Calculated properties

Formula; Symmetry; experiment; Method; Volume [Å³ per atom]
FeAs; P63/mmc, #194; FeAs (Pnma): volume 13.81 Å³/atom (diffraction); r2SCAN meta-GGA; 15.1
Mn3B2; P4/mbm, #127; -; r2SCAN meta-GGA; 8.8
BaAg2SnTeSe3; P1; -; r2SCAN+rVV10; 29.1
RbPbPaO5; C2/c, #15; -; r2SCAN meta-GGA; 19.1
K2NaAg2Cl7; I4/mmm; -; r2SCAN+rVV10; 26.2
BaYMnSe4; P-1, #2; -; r2SCAN+rVV10; 26.6
La8PSe4S3; R-3m, #166; -; r2SCAN+rVV10; 27.0
ScZn3; Cmcm, #63; -; r2SCAN meta-GGA; 16.2